Simulation summary

Task: estimate the PBE result for an orthorhombic Al2CoNi(001) slab in Cmcm (4.1 Å thick film).
Answer: surface energy γ 1.83 J/m²

Q: What does PBE+D3(BJ) give for a neutral Te vacancy (next to 3 Ga) in In3GaTe2Se2 in P3m1 (32-atom cell, from the pure elements)?
A: The energy of formation is 2.59 eV.

Q: What does PBE give for monoclinic O4TiV in P21/m?
A: The cell length a is 5.879 Å, the lattice parameter b is 3.710 Å, the c-axis length is 9.011 Å, the crystallographic density Dx is 2.752 g cm⁻³, the mean nearest-neighbor separation is 1.796 Å and the lattice parameter β (conventional cell) is 91.41 deg.

Q: What does PET-OMAD-S (machine-learned potential) give for La2Ru6Si3Ge in P-6m2?
A: The E_f is -0.58 eV atom⁻¹.

Q: What does MS2 give for a (110) film of AsGa (≈8 Å thick, As → P substitution at the outermost As sites)?
A: The calculated minimum direct energy gap is 1.730 eV.

Q: What does WC give for neutral Nb_i in ilmenite LiNbO3 (simulation box of 40 atoms)?
A: The net spin magnetisation per cell is 1 μB and the largest single-site spin moment (m_max) is 0.222 μB.

Task: estimate the PBEsol result for Ga_Si (site 3 of 4) in orthorhombic ordered Hf0.5Ti0.5Si2 in Amm2 (5% Ga-doped).
Answer: cell length a 3.599 Å, lattice parameter b 3.594 Å, c-axis length 13.90 Å, doped-site bond distance d_avg, averaged over the 8 nearest neighbours 2.657 Å and lattice volume change on a per-atom basis 0.420 %

Task: estimate the PBE0@PBE result for β-N4Si3 in P63/m.
Answer: calculated band gap 6.42 eV
When N4Si3 (amorphous) is measured, the band gap is 5.0 eV (298 K).

Q: What does PBE give for Heusler AlNbRu2?
A: The cell length a is 6.182 Å, the crystallographic density Dx is 9.052 g cm⁻³, the mean nearest-neighbor separation is 2.677 Å and the separation of the closest pair of atoms is 2.677 Å.
In the lab, it shows a = 6.15 Å (295 K, powder X-ray diffraction).

Task: estimate the PBEsol result for a D022 Ni3V(100) slab in I4/mmm (3.5 Å thick film).
Answer: surface energy γ 2.94 J/m²

Task: estimate the PET-OMat-S (machine-learned potential) result for orthorhombic ordered Cd0.8Hg0.2Te in Imm2.
Answer: E_f -0.40 eV atom⁻¹

Q: What does PBEsol give for Te substituting for P in ZnSnP2 in P-4m2 (1 in 16) (remark: doubtful: it includes the strain energy of another functional's geometry)?
A: The ΔE_sub is 0.73 eV.